Calculated properties

* Mn-Al compound MnAl3 in #221, at p = 12 GPa: HSE06 electronic density of states near the Fermi level (within about 0.2 eV) 0.299 states/eV per atom, electron spin polarization in an energy window around EF 9.26 %, largest atomic spin magnetic moment 3.811 μ_B
* strontium lanthanum oxide SrLaO4 in #8, under biaxial strain of +1.5% in the (100) plane: TPSS (remark: doubtful: the average over energy may be far from the value at the Fermi level itself, and can even change the other way) electronic density of states near the Fermi level (within about 0.2 eV) 1.156 states/eV per atom
* L10 VPt, ε_[001] = -1%, uniaxial: r2SCAN electronic density of states near the Fermi level (within about 0.2 eV) 0.626 states/eV per atom, mean magnitude of the group velocity on the Fermi surface 4.839 10⁵ m/s, E_strain 1.796 meV atom⁻¹, uniaxial stress σ (positive in tension) -3.929 GPa
* titanium palladium silicide Ti2PdSi2 in #71: MS1 electronic density of states near the Fermi level (within about 0.2 eV) 0.690 states/eV per atom
* C2 P1 S1 Ti4 in #187: optB88-vdW electronic density of states near the Fermi level (within about 0.2 eV) 0.455 states/eV per atom
* copper oxide CuO in #156: r2SCAN electronic density of states near the Fermi level (within about 0.2 eV) 1.154 states/eV per atom
* HfZrHgIn in I4/mmm, at 15 GPa: HSE06 electronic density of states near the Fermi level (within about 0.2 eV) 0.490 states/eV per atom
* Ti-Ag-Cu-Ga compound Ti2AgCuGa2 in #187, at p = 12 GPa: OFR2 electronic density of states near the Fermi level (within about 0.2 eV) 0.779 states/eV per atom
* As1 In2 N1 in #115: PBEsol electronic density of states near the Fermi level (within about 0.2 eV) 0.207 states/eV per atom, mean magnitude of the group velocity on the Fermi surface 2.939 10⁵ m/s
* zirconium titanium selenide ZrTi2Se6 in #164, ε_[1-100] = -2.4%, uniaxial: mBEEF electronic density of states near the Fermi level (within about 0.2 eV) 0.145 states/eV per atom
* Ge3 Pb4 Sn1 in #160: r2SCAN electronic density of states near the Fermi level (within about 0.2 eV) 0.154 states/eV per atom
* Cu-In compound Cu2In3 in #164: r²SCAN+SOC electronic density of states near the Fermi level (within about 0.2 eV) 0.374 states/eV per atom
* CsCl-type FeSi, under biaxial strain of +1% in the (001) plane: TPSS electronic density of states near the Fermi level (within about 0.2 eV) 0.318 states/eV per atom
* Sr-Mg-Al-In compound Sr2MgAlIn2 in #8: PBEsol electronic density of states near the Fermi level (within about 0.2 eV) 0.428 states/eV per atom
* Hf-Cr-Ag compound HfCrAg in #129, constrained to the HfNbAg lattice: HSE03 electronic density of states near the Fermi level (within about 0.2 eV) 0.711 states/eV per atom
* Ti-Zn compound TiZn3 in #194, constrained to the ZrZn3 lattice: vdW-DF-cx electronic density of states near the Fermi level (within about 0.2 eV) 0.603 states/eV per atom
* Zr2AuCd in P4mm: HSE06 electronic density of states near the Fermi level (within about 0.2 eV) 0.239 states/eV per atom, mean magnitude of the group velocity on the Fermi surface 6.790 10⁵ m/s
* Mo-Cu-Al compound MoCu2Al in #99: HSE06 electronic density of states near the Fermi level (within about 0.2 eV) 0.329 states/eV per atom, mean magnitude of the group velocity on the Fermi surface 5.902 10⁵ m/s
* Ag-Pt-Ga compound AgPt2Ga in #139: r2SCAN electronic density of states near the Fermi level (within about 0.2 eV) 0.244 states/eV per atom, mean magnitude of the group velocity on the Fermi surface 10.33 10⁵ m/s, ħω_p (directional average) 7.075 eV, bare in-plane plasma frequency ωp,ab 6.306 eV, Drude ħω_p (c-axis component) 8.404 eV, ρ0λ averaged over transport directions 11.09 10⁻¹⁶ Ω m²
* As1 Cu1 S1 in #164, constrained to the CuAsSe lattice: r2SCAN electronic density of states near the Fermi level (within about 0.2 eV) 0.299 states/eV per atom
* L12 TiCo3 in #221: PBEsol electronic density of states near the Fermi level (within about 0.2 eV) 1.331 states/eV per atom, mean magnitude of the group velocity on the Fermi surface 2.302 10⁵ m/s, electron spin polarization in an energy window around EF -42.49 %
* Mo in Im-3m: vdW-DF-cx electronic density of states near the Fermi level (within about 0.2 eV) 0.634 states/eV per atom, mean magnitude of the group velocity on the Fermi surface 7.894 10⁵ m/s, ħω_p (directional average) 8.813 eV, ρ0λ averaged over transport directions 5.878 10⁻¹⁶ Ω m² [measured: plasma energy 7.2 eV (295 K, Drude fit); Mo (Im-3m): product of resistivity and mean free path 6.2 10⁻¹⁶ Ω m² (film, 295 K, by Fuchs' model, Fuchs-Sondheimer fit of resistivity against thickness)]
* Ta-Ru compound TaRu3 in #194: HISS electronic density of states near the Fermi level (within about 0.2 eV) 0.710 states/eV per atom
* titanium indium nitride Ti2In2N in #166: AM05 electronic density of states near the Fermi level (within about 0.2 eV) 0.532 states/eV per atom